α-SrCN₂ by r2SCAN+rVV10 -> average volume per atom 16.4 Å³/atom; vs lab value: SrCN2 (R-3m): volume 17.12 Å³/atom (293 K, diffraction)
Cu₂ZnSiTeS₃ [P1] by DFT-HSE06 -> calculated Eg (direct) 2.32 eV, calculated electronic band gap Eg with SOC included 2.26 eV
SiSeS [Ima2] by r2SCAN+rVV10 -> calculated band-gap energy 2.54 eV
lanthanum molybdenum oxide (La₆MoO₁₂) [R3̄] by DFT-r2SCAN -> bulk modulus B0 130 GPa
tantalum niobium telluride (Ta₂NbTe₆) [C2/m] by PBEsol+DMFT at 600 K with a fixed double counting, paramagnetic -> DMFT spectral gap in the paramagnetic state 0.0 eV, m*/m_band (DMFT) 1.10, DMFT electronic specific heat coefficient per formula unit 8.4 mJ/(mol K²), maximum DMFT instantaneous local moment √⟨m_z²⟩ 1.74 μB, largest long-lived local moment along one axis in paramagnetic DMFT 0.10 μB
Zn₄TeSe₃ [R3m] by DFT-r2SCAN -> volumetric mass density 5.38 g/cm^3, ΔE vs. competing phases 23 meV per atom, cohesive energy 2.72 eV atom⁻¹
indium phosphide (InP) by DFT-HSE06 -> E_f -0.34 eV atom⁻¹; vs lab value: formation enthalpy -75 kJ/mol (298 K, thermochemical tables)
lead titanium oxide (PbTiO₄) [I4₁md] by r2SCANh -> calculated Eg (direct) 2.45 eV, volumetric mass density 7.37 g/cm^3, ΔE vs. competing phases 75 meV per atom
CuGeAsSe (0001) [R3m] by DFT-r2SCAN -> surface energy σ 0.37 J/m²
LaRhGe2 [Cmcm] by r2SCAN+rVV10 -> bulk modulus B0 111 GPa
Ca₄Al₂Si₂O₁₁ [C2] by the RPA on formation and cohesion (on r2SCAN's orbitals) -> cohesive energy E_coh from ACFDT-RPA 5.89 eV atom⁻¹, RPA energy of formation ΔEf -3.33 eV atom⁻¹
Pd4CuHg3 [P4/mmm] by DFT-r2SCAN -> modulus of elasticity in shear 41 GPa, Young modulus 112 GPa